Simulation summary

hybrid DFT (HSE06) predicts that wurtz-stannite Cu2MgSiSe4 has a computed minimum vertical gap between the valence and conduction bands of 2.10 eV and a computed electronic band gap Eg with SOC included of 2.09 eV.
hybrid DFT (HSE06) gives Rb3K2InBr6 [No. 12] a computed minimum vertical gap between the valence and conduction bands of 4.02 eV and a computed electronic band gap Eg with SOC included of 3.94 eV.
hybrid DFT (HSE06) gives MgMn5Se6 [C2/m] a computed minimum vertical gap between the valence and conduction bands of 2.51 eV.
As measured, YInO3 (P63cm) has a band gap of 3.8 eV (powder, diffuse reflectance edge). hybrid DFT (HSE06) predicts that YInO3 [No. 185] has a computed minimum vertical gap between the valence and conduction bands of 3.87 eV and a computed electronic band gap Eg with SOC included of 3.57 eV.
When AgAlS2 (I-42d) is measured, the band gap is 3.13 eV (single crystal, room-temperature gap). When AgAlS2 (chalcopyrite, I-42d) is measured, the band gap is 3.13 eV. hybrid DFT (HSE06) predicts that AgAlS2 [No. 33] has a computed minimum vertical gap between the valence and conduction bands of 3.32 eV and a computed electronic band gap Eg with SOC included of 3.30 eV.
r2SCAN+U gives NaUCl5 [No. 15] a computed minimum vertical gap between the valence and conduction bands of 1.95 eV and a computed electronic band gap Eg with SOC included of 1.82 eV.
hybrid DFT (HSE06) gives C8H18N4O6 [No. 14] a computed minimum vertical gap between the valence and conduction bands of 4.57 eV and a computed electronic band gap Eg with SOC included of 4.57 eV.
hybrid DFT (HSE06) predicts that YCuSnS3 [Ama2] has a computed minimum vertical gap between the valence and conduction bands of 2.31 eV, a computed electronic band gap Eg with SOC included of 2.09 eV and a computed lowest direct bandgap including spin-orbit interaction of 2.31 eV.
hybrid DFT (HSE06) predicts that CaMn2O4 [Cmcm] has a computed minimum vertical gap between the valence and conduction bands of 1.63 eV.
hybrid DFT (HSE06) gives C6H11O5N [No. 1] a computed minimum vertical gap between the valence and conduction bands of 6.74 eV and a computed electronic band gap Eg with SOC included of 6.61 eV.
hybrid DFT (HSE06) predicts that Mn2Zr3S8 [C2/m] has a computed minimum vertical gap between the valence and conduction bands of 1.32 eV.
hybrid DFT (HSE06) gives Er2O2Se [No. 164] (remark: 4f levels left out) a computed minimum vertical gap between the valence and conduction bands of 3.23 eV.